Simulation summary

Hg3Cd3STe5 [Pmmm], at 1.5 GPa
functional: r2SCAN meta-GGA
density of states within about 0.4 eV of the Fermi energy: 0.306 states/eV per atom

K2Cs [P6_3/mmc, #194]
functional: DFT-LDA
density of states within about 0.4 eV of the Fermi energy: 0.851 states/eV per atom

Sn6Mn6Y [P6/mmm, #191]
functional: DFT (PBEsol)
density of states within about 0.4 eV of the Fermi energy: 0.594 states/eV per atom
spin polarisation near the Fermi level: -15.10 %
largest atomic spin magnetic moment: 2.283 μ_B
measured: ordered moment = 2.15 μB (for Mn, roughly, at 2 K, by neutron diffraction)

MoWC [Pnc2, #30]
functional: r2SCAN meta-GGA
density of states within about 0.4 eV of the Fermi energy: 0.504 states/eV per atom

Cd2Co [Fddd, #70]
functional: PW91
density of states within about 0.4 eV of the Fermi energy: 0.689 states/eV per atom
spin polarisation near the Fermi level: -40.96 %
largest atomic spin magnetic moment: 1.134 μ_B

ordered Ni2Si0.25Ge0.75 [P-6m2, #187], under 4 GPa
functional: DFT-LDA
density of states within about 0.4 eV of the Fermi energy: 0.546 states/eV per atom

PdSi [Pnma, #62], in the NiSi lattice
functional: AM05
density of states within about 0.4 eV of the Fermi energy: 0.213 states/eV per atom

Al6Cu4CoRh [P2/m, #10]
functional: DFT (PBEsol)
density of states within about 0.4 eV of the Fermi energy: 0.343 states/eV per atom